Computed values

Compound  Space group  System  Theory  Remark  Result  lab value
cubic copper disulfide  Pa3̄  neutral O interstitial, 24-atom cell, S-rich growth conditions  DFT-LDA  doubtful: it includes the strain energy of another functional's geometry  formation energy E_f -0.82 eV  -
tetragonal MgMoO₆PbSr  I4̄  -  CHGNet 0.3.0 (machine-learned potential)  doubtful: the cell and its end members may not have kept one structure  ΔH_mix relative to Sr₂MgMoO₆ (I4/m) and Pb₂MgMoO₆ (I4/m) 0.142 meV per atom  -
orthorhombic As₄Sr₃(010) surface  Fdd2  thickness t = 13.3 Å  PET-OMat-S (machine-learned potential)  -  surface formation energy 0.44 J/m2  -
silicon  -  thin (001)-oriented layer, with a thickness of about 10 Å  GGA-PBEsol  -  work function 4.33 eV  -
orthorhombic Bi₂Cd₅P₂Zn  Cmmm  -  PET-OMat-S (machine-learned potential)  -  G_VRH 6.80 GPa; modulus of elasticity (Hill average) 19.01 GPa; max. Γ phonon freq. (computed cell) 377.1 1/cm; isotropic Poisson ratio (VRH) 0.398; v_L (polycrystal) 2.514 km/s; polycrystalline transverse sound velocity 1.037 km/s  -
monoclinic zinc tungstate(001) surface  P2/c  thickness t = 10.0 Å  HSE06@PBE  -  theoretical energy gap 5.07 eV  -
rhombohedral AlGa₄Sb₅(112̄0) surface  R3m  thickness t = 8.8 Å  r2SCAN+D3(BJ)  -  valence band maximum below the vacuum level 4.82 eV  -
W2Mo2STe7  Pm  neutral Te vacancy (site 6 of 7), 24-atom cell  rev-vdW-DF2  -  mean outward relaxation of the nearest neighbours around the defect -0.084 angstrom; maximum host-atom displacement Δr_max 0.125 angstrom  -
TiTaW2  Cmm2  (010) surface, 4.5 Å film  r²SCAN  doubtful: it includes the strain energy of another functional's geometry  surface formation energy 2.84 J/m2  -
tetragonal AlAs₅Ga₄(100) surface  I4̄  thickness t = 13.5 Å  GGA-PBEsol  -  mean nearest-neighbour distance 2.483 angstrom; vertical distance between the film's topmost and bottommost nuclei 12.38 angstrom; minimum atomic pair distance r_min 2.442 angstrom  -
RhO2  P42/mnm  (100) surface, 6.7 Å film  GGA-PBE  -  theoretical energy gap 0.00 eV  -
monoclinic PdSSe(001) surface  P2₁/c  thickness t = 11.4 Å  GGA-PBEsol  -  mean nearest-neighbour distance 2.272 angstrom; vertical distance between the film's topmost and bottommost nuclei 9.781 angstrom; minimum atomic pair distance r_min 2.071 angstrom  -
orthorhombic CGe₂Si₂Sn(100) surface  Imm2  thickness t = 3.8 Å  DFT-LDA  -  electron affinity (EA) 4.32 eV  -
MgO  F-43m  (110) surface, 11.2 Å film  r2SCAN+rVV10  -  electron affinity (EA) 2.25 eV  MgO (Fm-3m): electron affinity = 1 eV
beta-CdH₂O₂  -  nanosheet, 2 ML  HSE06@PBE  -  theoretical energy gap 3.64 eV  CdH2O2 (P-3m1): band gap = 4.45 eV (nanostructure, 40 nm, optical absorption)
MgZnF4  Cmmm  neutral F vacancy (next to 2 Mg and 1 Zn), under -2% of biaxial strain in the (001) plane ({001} on the underlying tetragonal axes), 24-atom cell  GGA-PBE  -  highest spin magnetic moment among all atomic sites 0.124 μ_B  -